First-principles data

Q: What does RPBE give for thallium bismuth telluride (space group R-3m)?
A: The a-axis lattice constant is 4.644 Å and the length of lattice vector c is 24.647 Å.
Measurements on it find a = 4.526, c = 23.12 Å (X-ray diffraction).

Q: What does optB86b-vdW give for tetragonal scheelite BiVO4 (space group I41/a)?
A: The a-axis lattice constant is 5.134 Å and the length of lattice vector c is 11.661 Å.
When it is measured, a = 5.147, c = 11.722 Å (tetragonal scheelite type).

Q: What does revPBE+D3 give for antifluorite beryllium carbide?
A: The a-axis lattice constant is 4.241 Å.
In experiments on Be2C (Fm-3m), a = 4.34 Å (CaF2 type).

Q: What does r²SCANh give for Ba₅B₃O₉F (space group Pnma)?
A: The a-axis lattice constant is 7.624 Å, the unit-cell parameter b is 14.817 Å and the length of lattice vector c is 10.289 Å.
In the lab, it shows a = 7.608, b = 14.83, c = 10.287 Å (orthorhombic, Sr5(BO3)3F type, Pnma setting, X-ray diffraction, on the paper's own axes).

Q: What does rVV10 give for InHfPd₂ (space group Fm-3m)?
A: The a-axis lattice constant is 6.637 Å.
As measured, it has a = 6.53 Å (L2_1 Heusler, polycrystal, powder XRD).

Q: What does r²SCAN+U+rVV10 give for CdI2-type vanadium(II) chloride?
A: The a-axis lattice constant is 3.585 Å and the length of lattice vector c is 5.802 Å.
As measured, it has a = 3.601, c = 5.835 Å (CdI2 type).

Q: What does PBE0 give for cesium nitrate (space group P3₁)?
A: The a-axis lattice constant is 11.069 Å and the length of lattice vector c is 7.833 Å.
In experiments on it, a = 10.95, c = 7.8 Å (diffraction).

Task: estimate the BEEF-vdW result for Sn2P2S6 (space group Pc).
Answer: a-axis lattice constant 6.715 Å, unit-cell parameter b 7.748 Å, length of lattice vector c 12.015 Å and unit cell parameter beta 123.80 deg
In the lab, it shows a = 6.523 Å (293 K, X-ray powder diffraction, on the paper's own axes).

Task: estimate the PBEsol result for ThSi2-type barium digermanide.
Answer: a-axis lattice constant 4.725 Å and length of lattice vector c 14.592 Å
As measured, BaGe2 (I41/amd) has a = 4.755, c = 14.73 Å (alpha-ThSi2 type, high-pressure phase, X-ray diffraction).

Task: estimate the BLYP result for α-cobalt(II) iodide (space group P-3m1) (remark: it relaxed far from the starting structure).
Answer: a-axis lattice constant 4.167 Å and length of lattice vector c 11.299 Å
Experimentally, it has a = 3.96, c = 6.65 Å (CdI2 type).

Task: estimate the r²SCAN0 result for Sn₃HgCs₂Se₈ (space group P2₁2₁2₁).
Answer: a-axis lattice constant 8.030 Å, unit-cell parameter b 13.144 Å and length of lattice vector c 18.678 Å
In experiments on Sn3HgCs2Se8 (P212121), a = 7.92, b = 12.666, c = 18.538 Å (293 K, diffraction, on the paper's own axes).

Q: What does BEEF-vdW give for Sn₂RbBr₅ (space group I4/mcm)?
A: The a-axis lattice constant is 8.739 Å and the length of lattice vector c is 15.324 Å.
Measurements on it find a = 8.433, c = 14.735 Å (tetragonal, (NH4)Pb2Br5 type, 295 K, neutron powder diffraction).

Q: What does PBEsol give for CsOs2O6 (space group Fd-3m)?
A: The a-axis lattice constant is 10.134 Å.
As measured, CsOs2O6 (Fd-3m) has a = 10.149 Å (β-pyrochlore).

Task: estimate the r²SCANh result for In₃Yb (space group Pm-3m).
Answer: a-axis lattice constant 4.616 Å
Measurements on it find a = 4.611 Å (diffraction).

Q: What does r2SCAN give for Au₃Y (space group Pmmn)?
A: The a-axis lattice constant is 5.023 Å, the unit-cell parameter b is 6.202 Å and the length of lattice vector c is 5.097 Å.

Q: What does r2SCAN give for InCdCsTe₃ (space group C2/c)?
A: The a-axis lattice constant is 12.728 Å, the unit-cell parameter b is 12.728 Å, the length of lattice vector c is 24.768 Å and the unit cell parameter beta is 97.37 deg.

Task: estimate the PBE+D3 result for potassium periodate (space group I4₁/a).
Answer: a-axis lattice constant 5.772 Å and length of lattice vector c 12.644 Å
In the lab, it shows a = 5.726, c = 12.607 Å (single crystal, 297 K, single-crystal X-ray diffraction).

Task: estimate the r²SCAN+D4 result for Cd₆Yb (space group I23).
Answer: a-axis lattice constant 15.520 Å
Measurements on it find a = 15.638 Å (diffraction).

Task: estimate the r²SCAN0 result for thulium nickel borocarbide (space group I4/mmm).
Answer: a-axis lattice constant 3.480 Å and length of lattice vector c 10.189 Å
In the lab, TmNi2B2C (I4/mmm) shows a = 3.494, c = 10.613 Å (298 K).

Task: estimate the BLYP result for chromium(III) sulfate (space group R-3).
Answer: a-axis lattice constant 8.344 Å and length of lattice vector c 22.479 Å
Experimentally, it has a = 8.124, c = 21.944 Å (diffraction).

Task: estimate the optB88-vdW result for PrPt2 (space group Fd-3m).
Answer: a-axis lattice constant 7.837 Å
When it is measured, a = 7.709 Å (diffraction).

Task: estimate the r²SCAN+D4 result for wurtzite CdSe (space group P63mc).
Answer: a-axis lattice constant 4.324 Å and length of lattice vector c 7.050 Å
In the lab, CdSe (P63mc) shows a = 6.05 Å.

Q: What does vdW-DF-cx give for Pb₃BiP₃O₁₂ (space group Cc)?
A: The a-axis lattice constant is 10.380 Å, the unit-cell parameter b is 14.643 Å, the length of lattice vector c is 8.981 Å and the unit cell parameter beta is 125.19 deg.

Task: estimate the vdW-DF3-opt2 result for Sn₃Sc₅ (space group P6₃/mcm).
Answer: a-axis lattice constant 8.379 Å and length of lattice vector c 6.035 Å
As measured, Sn3Sc5 (P63/mcm) has a = 8.35, c = 6.055 Å (diffraction).

Q: What does LAK give for cubic Laves phase Ir₂Lu?
A: The a-axis lattice constant is 7.524 Å.
As measured, Ir2Lu (Fd-3m) has a = 7.443 Å (diffraction).

Task: estimate the HSE06+D3 result for monoclinic tungsten trioxide (space group P2₁/c).
Answer: a-axis lattice constant 7.446 Å, unit-cell parameter b 7.395 Å, length of lattice vector c 10.555 Å and unit cell parameter beta 133.94 deg
Experiment gives it a = 7.297, b = 7.528, c = 7.68 Å (monoclinic, powder, P21/n setting, XRD Rietveld refinement, on the paper's own axes).

Task: estimate the PBE result for cubic mercuric fluoride.
Answer: a-axis lattice constant 5.647 Å
Experimentally, it has a = 5.54 Å (fluorite type).

Q: What does vdW-DF2 give for InNaTe₂ (space group I4/mcm)?
A: The a-axis lattice constant is 8.659 Å and the length of lattice vector c is 7.529 Å.
Experiment gives InNaTe2 (I4/mcm) a = 8.33, c = 7.27 Å.

Q: What does HSE06 give for NaLuS2 (space group R-3m)?
A: The a-axis lattice constant is 3.910 Å and the length of lattice vector c is 19.990 Å.
Experiment gives it a = 3.887, c = 19.706 Å (diffraction).

Q: What does r²SCANh give for CuSe₃Br (space group Pmna)?
A: The a-axis lattice constant is 14.348 Å, the unit-cell parameter b is 4.827 Å and the length of lattice vector c is 7.573 Å.
Experiment gives CuSe3Br (Pmna) a = 14.363, b = 4.488, c = 7.696 Å (diffraction, on the paper's own axes).

Q: What does r²SCAN+D4 give for fluorite-type lanthanum dihydride?
A: The a-axis lattice constant is 5.636 Å.
When LaH2 (Fm-3m) is measured, a = 5.66 Å (fcc, approximate value, X-ray diffraction).

Q: What does r²SCANh give for chalcopyrite copper aluminum disulfide?
A: The a-axis lattice constant is 5.304 Å and the length of lattice vector c is 10.462 Å.
In experiments on it, a = 5.323 Å.